Simulation summary

| compound | space group | case | measured | method | volume [Å^3/atom] |
|---|---|---|---|---|---|
| KWO3 | Pm-3m | - | - | r2SCAN | 12.1 |
| AlGe2TaO6 | P4/mmm | - | - | PBEsol | 11.4 |
| trigonal Se | P3221 | -0.75% uniaxial strain along [11-20] | unstrained Se (P3221): volume 27.10 Å³/atom (diffraction) | PBE+D3(BJ) | 24.3 |
| hexagonal LaCl3 | - | (0001) in-plane biaxial strain of -0.8% | - | LDA | 24.6 |
| low-cristobalite AlPO4 | C222_1 | - | AlPO4 (P3221): volume 12.88 Å³/atom (298 K, diffraction) | r2SCAN | 14.7 |
| AgCd2GaS4 | Pmn21 | - | volume 23.30 Å³/atom (293 K, diffraction) | PBEsol | 22.9 |
| SiC | P6_3mc | (0001) in-plane biaxial strain of -0.5% | unstrained SiC (R3m): volume 10.33 Å³/atom (diffraction) | PET-OMat-S (machine-learned potential) | 10.4 |
| Ca3BiVO7 | I4mm | - | - | PET-OMat-S (machine-learned potential) | 14.5 |
| Sb4S3Se3 | Pmc2_1 | - | - | PBE+D3(BJ) | 24.7 |
| Sn7C | Amm2 | - | - | PW91 | 30.9 |
| ScHf4AlN2 | P-6m2 | - | - | PBEsol | 16.3 |
| Au4NF | P-43m | - | - | PBE+D3(BJ) | 18.7 |